DFT results

According to HSE06, AgScSe2 (silver scandium selenide) [R-3m] has a computed lowest direct bandgap of 2.222 eV.
At the PBE0 level, wurtzite GaN [P6_3mc] (+1% equibiaxial strain in (10-10)) shows a computed lowest direct bandgap of 3.742 eV, an E_strained − E_unstrained of 2.813 meV/atom and a mean in-plane normal stress in the tension-positive convention of 4.012 GPa. Experiment gives unstrained GaN (wurtzite, P63mc) a band gap of 3.4 eV (optical).
At the PBEsol+D3(BJ) level, ordered Na0.6Li0.4I [Imm2] shows a computed lowest direct bandgap of 3.582 eV.
At the MS2 level, Rb2CaCdAs2 (rubidium calcium cadmium arsenide) [P-4m2] shows a computed lowest direct bandgap of 0.904 eV.
According to HSE06, ordered Mg0.2Zn0.8Se0.4Te0.6 [R3m] (+2% [1-100] uniaxial strain) has a computed lowest direct bandgap of 1.483 eV, an E_strained − E_unstrained of 2.079 meV/atom and a uniaxial stress σ (positive in tension) of 1.217 GPa.
At the B3LYP level, CO2 [R-3c] shows a computed lowest direct bandgap of 8.767 eV.
At the RS-DDH level, InAlS3 (indium aluminum sulfide) [C2/m] shows a computed lowest direct bandgap of 2.818 eV.
According to SCAN0, low-pressure Mg3BN3 (-1.5% [1-100] uniaxial strain) has a computed lowest direct bandgap of 3.391 eV.
According to HSE06, CaTiN2 (calcium titanium nitride) [P4/nmm] (lattice fixed to that of CaHfN2) has a computed lowest direct bandgap of 2.064 eV.
According to GLLB-SC, MgZnO2 [R3m] (+2% biaxial strain in the (0001) plane) has a computed lowest direct bandgap of 3.791 eV. As measured, MgZnO2 (alloy, P63mc) has a band gap of 4.5 eV (film).
At the HSE06 level, BaS2 (barium sulfide) [I4/mcm] (lattice fixed to that of SrS2) shows a computed lowest direct bandgap of 2.659 eV.
At the WC level, HgK2SiS3Se [Cm] shows a computed lowest direct bandgap of 1.558 eV.